Simulation summary

Compound	Space group	System	experiment	Method	Cell volume per atom [A^3/atom]
Sc3In3GaN7	R3m	+1% biaxial strain in the (0001) plane	-	PET-OMat-S (machine-learned potential)	12.1
AuAlS2	R-3m	-	-	DFT-PBEsol	19.1
ZnAgGaSe2S	P1, no. 1	-	-	DFT-HSE06	23.3
LaPtSb	Cmcm, no. 63	-	-	r2SCAN+SOC	25.5
SrOs2O6	P-31m, no. 162	-	-	DFT-HSE06	13.9
ordered Mg0.75Zn0.25O	C2/m, no. 12	-	-	rigid-ion Morse (force field)	9.4
Zr3W2AlC2	P3m1, no. 156	-	-	SCAN	15.9
2H-Au	-	-	volume 17.77 Å³/atom (diffraction)	DFT-PBEsol	17.0
HfZr2S6	C2/m	-	-	HSE06+D3(BJ)	21.3
PdNiAgIn2	P3m1, no. 156	-	-	vdW-DF3-opt1	17.9
ordered CdS0.4Se0.4Te0.2	R3m, no. 160	-	-	DFT-PBEsol	27.8
BaPd2P2	P4/mmm, no. 123	-	-	DFT-PBEsol	19.9
CaMgGa2	Fm-3m, no. 225	-	-	DFT-r2SCAN	21.1
HgAlInSe4	I-4, no. 82	-	-	PET-OMAD-S (machine-learned potential)	27.1
hexagonal YSi2	-	uniaxial strain ε = +3.6% along [1-100]	unstrained YSi2 (P6/mmm): volume 17.53 Å³/atom (diffraction)	SCAN+rVV10	18.8
I8Br3Cl	P1	-	-	PET-OMat-S+D3(BJ) (machine-learned potential)	38.8
NbS	Pm-3m, no. 221	-	NbS (P-6m2): volume 15.55 Å³/atom (diffraction)	r2SCAN+rVV10	18.8
CoNiW2P4	P-3m1, no. 164	-	-	DFT-HSE06	13.0
InAl2P2Sb	I-4m2, no. 119	at 8 gigapascals	-	DFT-PBEsol	22.5
K2HfF4Cl2	C2/m, no. 12	-	-	PET-MAD-S 1.6 (machine-learned potential)	20.3
BaSrSn2Te4	P2/m	-	-	DFT-PBEsol	35.3
ScTaO4	P2_1/c, no. 14	-	-	DFT-PBEsol	11.8
ZrTeH2	R3m, no. 160	-	-	DFT-PBEsol	13.7
SrCu3S2O2	Amm2	-	-	DFT-PBEsol	17.0